Calculated properties

r²SCAN+U+rVV10 run on triclinic Cs₂Ni₅Al₂O₆(AsO₄)₂ in #2 (remark: the magnetic order is undecided) finished: maximum local magnetic moment = 1.69 μB, magnetisation μ_0M = 0.21 T, energy by which FM order is favored over the best competing order = -29 meV per magnetic atom
r²SCAN+U run on Cs2La2Ti3O10 in I4/mmm, (001) surface finished: VBM depth below vacuum = 2.85 eV
DD-RSH-CAM with spin-orbit coupling run on monoclinic AlTaO₄ in #13 finished: calculated VBM–CBM gap = 6.54 eV
r2SCAN meta-GGA run on orthorhombic RbV₄O₁₀ in #63 finished: volume per atom = 13.7 Å3/atom
r2SCAN meta-GGA run on Y2Sc3Ru4 in I4/mmm finished: magnetic moment per atom = 0.00 μB/atom
r²SCAN+rVV10 run on trigonal MgGe₈Te₂ in #164 finished: volume per atom = 24.8 Å3/atom
r2SCAN meta-GGA run on orthorhombic Cu₂₄Al₇Sn in #44 finished: formation energy = -0.17 eV per atom
r²SCAN+rVV10 run on Nb16Sn5C12 in P-6m2 finished: volumetric mass density = 8.11 g/cm^3, decomposition energy ΔE_d (compound minus competing phases) = 38 meV/atom, cohesive energy (E_coh) = 7.18 eV per atom, density of states at the Fermi level = 0.44 per eV per atom
r2SCAN meta-GGA run on orthorhombic AlSi₂C₂N in #31, (010) slab finished: γ_surf = 2.34 J/m²
r2SCAN meta-GGA run on hexagonal Lu₂ReRu₃ in #194, (10-12) slab finished: workfunction = 3.60 eV
r²SCAN+rVV10 run on orthorhombic GeBr₂ in #62, (101) slab finished: γ_surf = 0.10 J/m²
r2SCAN meta-GGA run on tetragonal Pd₄Sb in #87 finished: volume per atom = 15.9 Å3/atom
r²SCAN+rVV10 run on cubic CuIr₂S₄ finished: bulk modulus K = 131 GPa
r2SCAN meta-GGA run on NbPtAl in F-43m, (100) surface (remark: may be polar) finished: γ_surf = 2.48 J/m²
HSE06 hybrid DFT run on zincblende MgTe finished: calculated E_g^dir = 3.33 eV, bandgap calculated with spin–orbit coupling (SOC) = 3.04 eV [experiment: band gap 3.67 eV (2 K), band gap 3.5 eV (quoted in the Experimental column of Table 1)]
HSE06 hybrid DFT run on monoclinic AgBi₂O₆ in #12 finished: calculated VBM–CBM gap = 1.09 eV